First-principles data

formula & space group & system & functional & remark & result & expt. \\
\hline
Ge4As2Te7 & R-3m & (0001) surface & r2SCAN+D4 & - & γ$_{surf}$ 0.13 J m⁻² & - \\
BaSb$_2$ & P2$_1$/m, #11 & - & r2SCAN+rVV10 & - & cell volume per atom 35.3 Å³/atom & volume 34.73 Å³/atom (293 K, diffraction) \\
ZrRh$_3$Ge$_2$ (10$\bar{1}$4) surface & P6$_3$/mmc, #194 & - & r²SCAN & - & WF 4.39 eV & - \\
NiAs-type RhTe & - & - & the RPA on two polymorphs (on r2SCAN's orbitals) & - & random-phase approximation (RPA) energy referenced to the alternative crystal structure 53 meV/atom & - \\
MgIn2N2 & R-3m & - & HSE & - & calculated smallest valence-to-conduction band separation at the same k-point 1.13 eV & - \\
Y3SiN2 & Pmmn & - & r2SCAN+rVV10 & - & ρ 5.11 g/cc; decomposition energy ΔE$_d$ (compound minus competing phases) 137 meV/atom; atomisation energy per atom 6.10 eV atom⁻¹; total DOS at the Fermi energy 0.22 per eV per atom & - \\
FeAl$_2$O$_4$ (100) surface & Fd$\bar{3}$m, #227 & - & r²SCAN & may be polar & γ$_{surf}$ 1.49 J m⁻² & - \\
ordered Mg$_{0.75}$Zn$_{0.25}$Se (010) surface & Pmn2$_1$, #31 & - & r2SCAN+rVV10 & - & ionization energy 6.41 eV & - \\
CaAc$_2$S$_4$ & I$\bar{4}$2d, #122 & - & r²SCAN & - & formation energy -2.49 eV atom⁻¹ & - \\
Mg2CdS3 & Cmc21 & - & a fit to the RPA's screening (on r2SCAN's bands) & - & range-separation parameter 1.21 Å⁻¹ & - \\
In$_{27}$SbP$_{26}$ & F$\bar{4}$3m, #216 & - & r2SCAN+rVV10 & - & ρ 4.80 g/cc; decomposition energy ΔE$_d$ (compound minus competing phases) 7 meV/atom; atomisation energy per atom 3.42 eV atom⁻¹ & - \\
ZnAs2 & P43212 & - & r²SCAN & - & ρ 5.11 g/cc; decomposition energy ΔE$_d$ (compound minus competing phases) -87 meV/atom; atomisation energy per atom 2.62 eV atom⁻¹ & ZnAs2 (monoclinic, P21/c): density 4.94 g/cm³ \\
Zr$_3$Pt$_4$Sb$_4$ (102) surface & I$\bar{4}$2m, #121 & - & r²SCAN & - & WF 4.08 eV & - \\
alpha-MnMoO$_4$ (110) surface & - & on: cation & r2SCAN+U & - & E$_{ad}$ of H$_2$O on a metal(loid) cation -0.59 eV; E$_{ad}$ of NH$_3$ on a metal(loid) cation -0.81 eV; ΔΔE_ads(H$_2$O − NH$_3$) at a metal/metalloid ion site 0.22 eV & - \\
Zr$_7$Rh$_3$ & P6$_3$mc, #186 & - & r²SCAN & - & ρ 7.54 g/cc; decomposition energy ΔE$_d$ (compound minus competing phases) 0 meV/atom; atomisation energy per atom 6.15 eV atom⁻¹; total DOS at the Fermi energy 0.95 per eV per atom & - \\
NiAs-type BaO & P6$_3$/mmc, #194 & - & HSE & - & net magnetization 0.00 μ_B/atom & - \\